When ZrNb5Ir2 (P-4m2) is calculated with N12, the V/N is 17.2 A^3/atom.

We ran MACE-MPA-0 (machine-learned potential) on Ru4Cu (I4/m) and found that its V/N is 13.5 A^3/atom.

We ran r2SCAN on Na2InAlSe4 (I-4) and found that its V/N is 28.2 A^3/atom.

We ran PBEsol on hafnium(IV) silicate (Cmmm) and found that its V/N is 10.1 A^3/atom. Measurements on HfSiO4 (I41/amd) find a volume of 10.73 Å³/atom (diffraction).